DFT results

| Compound | Space group | Method | Result | measured |
|---|---|---|---|---|
| Rb2GeO3 | P21/c | r2SCAN shifted to the HSE06 gap | refractive index at long wavelengths 1.62; electronic permittivity 2.61; refractive index at 589 nm 1.64; birefringence at long wavelengths 0.024; birefringence at 589 nm 0.025; Abbe number 46 | - |
| MgCrP₂O₇ | No. 5 | r2SCAN+U shifted to the HSE06 gap | refractive index at long wavelengths 1.65; electronic permittivity 2.71; refractive index at 589 nm 1.66; birefringence at long wavelengths 0.029; birefringence at 589 nm 0.031; Abbe number 73 | - |
| Rb₂BaZn₂O₄ | No. 12 | r2SCAN shifted to the HSE06 gap | refractive index at long wavelengths 1.80; electronic permittivity 3.23; refractive index at 589 nm 1.84; birefringence at long wavelengths 0.080; birefringence at 589 nm 0.087; Abbe number 25 | - |
| Ba₃O(CO₄) | No. 140 | r2SCAN shifted to the HSE06 gap | refractive index at long wavelengths 1.89; electronic permittivity 3.56; refractive index at 589 nm 1.91; birefringence at long wavelengths 0.000; birefringence at 589 nm 0.001; Abbe number 45 | - |
| CuNiV4O12 | C2 | r2SCAN+U shifted to the HSE06 gap | refractive index at long wavelengths 2.05; electronic permittivity 4.22; refractive index at 589 nm 2.11; birefringence at long wavelengths 0.137; birefringence at 589 nm 0.149; Abbe number 25 | - |
| Na2CuPuCl8 | P-1 | r2SCAN+rVV10 shifted to the HSE06 gap | refractive index at long wavelengths 1.83; electronic permittivity 3.35; refractive index at 589 nm 1.92; birefringence at long wavelengths 0.164; birefringence at 589 nm 0.249; onset of direct absorption at 1 per μm 2.46 eV | - |
| C₁₉H₁₆BrOP | No. 4 | r2SCAN+rVV10 shifted to the HSE06 gap | refractive index at long wavelengths 1.81; electronic permittivity 3.28; refractive index at 589 nm 1.87; birefringence at long wavelengths 0.109; birefringence at 589 nm 0.125; Abbe number 19 | - |
| Cu₂SiO₃ | No. 36 | r2SCAN shifted to the HSE06 gap | refractive index at long wavelengths 1.96; electronic permittivity 3.86; refractive index at 589 nm 2.02; birefringence at long wavelengths 0.160; birefringence at 589 nm 0.191; Abbe number 22 | - |
| La₂Ti₂O₅Se₂ | No. 12 | r2SCAN shifted to the HSE06 gap | refractive index at long wavelengths 2.48; electronic permittivity 6.15; refractive index at 589 nm 2.69; birefringence at long wavelengths 0.171; birefringence at 589 nm 0.313; onset of direct absorption at 1 per μm 2.03 eV | - |
| Na₂NiNpO₆ | No. 139 | r2SCAN+U shifted to the HSE06 gap | refractive index at long wavelengths 2.62; electronic permittivity 6.87; refractive index at 589 nm 3.31; birefringence at long wavelengths 0.485; birefringence at 589 nm 1.161; onset of direct absorption at 1 per μm 1.93 eV | - |
| RbK₂PtO₄ | No. 119 | r2SCAN shifted to the HSE06 gap | refractive index at long wavelengths 2.11; electronic permittivity 4.46; refractive index at 589 nm 2.52; birefringence at long wavelengths 0.635; birefringence at 589 nm 0.912; onset of direct absorption at 1 per μm 2.08 eV | - |
| C₂₄H₃₁KN₄O₁₆ | No. 2 | r2SCAN+rVV10 shifted to the HSE06 gap | refractive index at long wavelengths 1.74; electronic permittivity 3.03; refractive index at 589 nm 1.82; birefringence at long wavelengths 0.398; birefringence at 589 nm 0.519; Abbe number 10 | - |
| C₂₂H₁₂Cl₂N₂O | No. 2 | r2SCAN+rVV10 shifted to the HSE06 gap | refractive index at long wavelengths 1.91; electronic permittivity 3.63; refractive index at 589 nm 2.01; birefringence at long wavelengths 0.388; birefringence at 589 nm 0.477; Abbe number 8.5 | - |
| Sr₂CrUO₆ | No. 14 | r2SCAN+U shifted to the HSE06 gap | refractive index at long wavelengths 2.06; electronic permittivity 4.26; refractive index at 589 nm 2.11; birefringence at long wavelengths 0.013; birefringence at 589 nm 0.014; Abbe number 30 | - |
| CsAgBiBr₆ | No. 5 | r2SCAN+rVV10 shifted to the HSE06 gap | refractive index at long wavelengths 2.06; electronic permittivity 4.26; refractive index at 589 nm 2.49; birefringence at long wavelengths 0.231; birefringence at 589 nm 1.053; onset of direct absorption at 1 per μm 1.32 eV | - |
| Cs₂ReI₂Cl₄ | No. 139 | r2SCAN+rVV10 shifted to the HSE06 gap | refractive index at long wavelengths 1.99; electronic permittivity 3.95; refractive index at 589 nm 2.09; birefringence at long wavelengths 0.182; birefringence at 589 nm 0.251; Abbe number 9.2 | - |
| CsTlAsH | No. 156 | r2SCAN+rVV10 shifted to the HSE06 gap | refractive index at long wavelengths 2.71; electronic permittivity 7.33; refractive index at 589 nm 3.51; birefringence at long wavelengths 0.427; birefringence at 589 nm 0.884; onset of direct absorption at 1 per μm 1.70 eV | - |
| Hf₂Pt₂InBi | No. 122 | r2SCAN shifted to the HSE06 gap with spin–orbit coupling | refractive index at long wavelengths 4.10; electronic permittivity 16.8; refractive index at 589 nm 5.36; birefringence at long wavelengths 0.030; birefringence at 589 nm 0.184; onset of direct absorption at 1 per μm 1.35 eV | - |
| Rb₅H₄At | No. 12 | r2SCAN+rVV10 shifted to the HSE06 gap | refractive index at long wavelengths 1.66; electronic permittivity 2.77; refractive index at 589 nm 1.72; birefringence at long wavelengths 0.024; birefringence at 589 nm 0.029; Abbe number 17 | - |
| TbPO4 | I41/amd | r2SCAN shifted to the HSE06 gap | refractive index at long wavelengths 1.74; electronic permittivity 3.01; refractive index at 589 nm 1.75; birefringence at long wavelengths 0.074; birefringence at 589 nm 0.076; Abbe number 72 | refractive index 1.677 (at 589 nm, in the basal plane) |
| Y₂SiO₅ | No. 14 | r2SCAN shifted to the HSE06 gap | refractive index at long wavelengths 1.82; electronic permittivity 3.31; refractive index at 589 nm 1.84; birefringence at long wavelengths 0.022; birefringence at 589 nm 0.024; Abbe number 57 | Y2SiO5 (C2/c): refractive index 1.785 (single crystal, at 633 nm, printed as n_xy), electronic permittivity 3.11 (least principal value, infrared generalized ellipsometry) |
| MnSeO4 | Pmn21 | r2SCAN+U shifted to the HSE06 gap | refractive index at long wavelengths 1.82; electronic permittivity 3.31; refractive index at 589 nm 1.85; birefringence at long wavelengths 0.059; birefringence at 589 nm 0.062; Abbe number 40 | - |
| SnVSbO6 | P-31c | r2SCAN+U shifted to the HSE06 gap | refractive index at long wavelengths 2.06; electronic permittivity 4.26; refractive index at 589 nm 2.13; birefringence at long wavelengths 0.128; birefringence at 589 nm 0.153; onset of direct absorption at 1 per μm 2.89 eV | - |
| SrHgAl₂Br₈ | No. 148 | r2SCAN+rVV10 shifted to the HSE06 gap | refractive index at long wavelengths 1.84; electronic permittivity 3.39; refractive index at 589 nm 1.89; birefringence at long wavelengths 0.017; birefringence at 589 nm 0.021; Abbe number 27 | - |
| SrLu2O4 | Pnma | r2SCAN shifted to the HSE06 gap | refractive index at long wavelengths 1.93; electronic permittivity 3.74; refractive index at 589 nm 1.96; birefringence at long wavelengths 0.035; birefringence at 589 nm 0.038; Abbe number 48 | - |
| VS2I2 | P-1 | r2SCAN+rVV10 shifted to the HSE06 gap | refractive index at long wavelengths 2.64; electronic permittivity 6.98; refractive index at 589 nm 3.07; birefringence at long wavelengths 0.359; birefringence at 589 nm 0.729; onset of direct absorption at 1 per μm 2.21 eV | - |
| LiAlSeS | No. 9 | r2SCAN shifted to the HSE06 gap | refractive index at long wavelengths 2.10; electronic permittivity 4.41; refractive index at 589 nm 2.17; birefringence at long wavelengths 0.034; birefringence at 589 nm 0.041; Abbe number 23 | - |
| C12H13N3O | P-1 | r2SCAN+rVV10 shifted to the HSE06 gap | refractive index at long wavelengths 1.76; electronic permittivity 3.08; refractive index at 589 nm 1.80; birefringence at long wavelengths 0.402; birefringence at 589 nm 0.464; Abbe number 21 | - |
| C₁₂H₁₂CdCl₂N₂ | No. 15 | r2SCAN+rVV10 shifted to the HSE06 gap | refractive index at long wavelengths 1.83; electronic permittivity 3.36; refractive index at 589 nm 1.90; birefringence at long wavelengths 0.427; birefringence at 589 nm 0.522; Abbe number 15 | - |
| Cs₂LiGdBr₆ | No. 225 | r2SCAN+rVV10 shifted to the HSE06 gap | refractive index at long wavelengths 1.76; electronic permittivity 3.09; refractive index at 589 nm 1.79; Abbe number 40; onset of direct absorption at 1 per μm 5.16 eV; calculated onset above band gap 0.07 eV | - |
| Bi24V2O41 | P222 | r2SCAN shifted to the HSE06 gap | refractive index at long wavelengths 2.33; electronic permittivity 5.44; refractive index at 589 nm 2.44; birefringence at long wavelengths 0.036; birefringence at 589 nm 0.048; Abbe number 17 | - |
| C3H4N6O | P21/c | r2SCAN+rVV10 shifted to the HSE06 gap | refractive index at long wavelengths 1.75; electronic permittivity 3.07; refractive index at 589 nm 1.79; birefringence at long wavelengths 0.286; birefringence at 589 nm 0.322; Abbe number 25 | - |